* rhombohedral HfSiGe$_{2}$ (R3m): GGA-PBE (remark: without LO-TO splitting) highest phonon wavenumber at q = 0 (without LO–TO splitting) 331 cm⁻¹
* HfTiN2 (P4/mmm): GGA-PBEsol (remark: without LO-TO splitting) highest phonon wavenumber at q = 0 (without LO–TO splitting) 575 cm⁻¹
* hexagonal lanthanum sesquioxide, (0001) plane strained biaxially by -0.8%: GGA-PBE (remark: without LO-TO splitting) highest phonon wavenumber at q = 0 (without LO–TO splitting) 436 cm⁻¹ [experiment: unstrained La2O3 (P-3m1): highest zone-centre phonon 408 cm⁻¹ (single crystal, Raman spectroscopy)]
* hexagonal SnGe (P6$_{3}$mc): GGA-PBE (remark: without LO-TO splitting) highest phonon wavenumber at q = 0 (without LO–TO splitting) 223 cm⁻¹